Q: What does DFT (PBE) give for antifluorite Li₂Se?
A: The V/N is 18.1 A^3/atom.
In the lab, it shows a volume of 18.05 Å³/atom (diffraction).

Task: estimate the vdW-DF2 result for Br1 La1 O1 [P4/nmm].
Answer: unit cell dimension a 4.221 Å and unit-cell parameter c 7.993 Å
Experimentally, it has a = 4.145, c = 7.359 Å (PbFCl type).

Task: estimate the revPBE+D3 result for N8 Si5 Sr2 [Pmn2₁].
Answer: V/N 12.1 A^3/atom

Q: What does rVV10 give for Mn1 O4 W1 [P2/c]?
A: The shear modulus (isotropic average) is 55.9 GPa, the effective isotropic Young modulus Y is 147 GPa, the Poisson's ratio of a randomly oriented polycrystal is 0.312, the C11 is 186 GPa, the C12 is 88.0 GPa and the C13 is 101 GPa.

Task: estimate the r2SCAN0 result for fayalite (Fe₂SiO₄).
Answer: unit cell dimension a 10.411 Å, unit-cell edge length b 6.057 Å and unit-cell parameter c 4.801 Å
Experimentally, Fe2SiO4 (Pnma) has a = 10.39, b = 6.055, c = 4.798 Å (296 K, diffraction, on the paper's own axes).

Task: estimate the rev-vdW-DF2 result for Ag8SnSe6 [Pmn21] (remark: it relaxed far from the starting structure).
Answer: formation energy per atom -0.11 eV atom⁻¹
In the lab, Ag8SnSe6 (Pmn21) shows a formation enthalpy of -320.4 kJ/mol, or -0.2214 eV/atom (298 K, EMF).

Task: estimate the RPBE result for bertrandite Be₄Si₂O₇(OH)₂.
Answer: shear modulus (isotropic average) 71.3 GPa, effective isotropic Young modulus Y 164 GPa, Poisson's ratio of a randomly oriented polycrystal 0.153, C11 226 GPa, C12 24.3 GPa and C13 29.8 GPa

Q: What does HSE06+D3 give for A15 Cr₃Si?
A: The formation energy per atom is -0.08 eV atom⁻¹.
As measured, it has a formation enthalpy of -33.7 kcal/mol, or -0.365 eV/atom (298 K).

Q: What does diffusion Monte Carlo give for Li2 O4 W1 [R3̄] (on the r2SCAN structure)?
A: The cohesive energy per atom is 5.55 eV atom⁻¹.

Task: estimate the mBJ result for Ba2YInTe5 [Cmc21] (on the r2SCAN+rVV10 structure).
Answer: theoretical minimum direct band gap 1.21 eV
Experimentally, it has a band gap of 1.36 eV (powder, diffuse reflectance).

Task: estimate the RPBE result for Bi2 Pb3 S6 [Cmcm] (remark: it relaxed far from the starting structure).
Answer: formation energy per atom -0.41 eV atom⁻¹

Q: What does DFT (PBEsol) give for Cs1 Hg1 Se3 Y1 [Cmcm]?
A: The unit cell dimension a is 4.210 Å, the unit-cell edge length b is 15.871 Å and the unit-cell parameter c is 10.930 Å.
In experiments on it, a = 4.223, b = 15.839, c = 10.997 Å (153 K, diffraction, on the paper's own axes).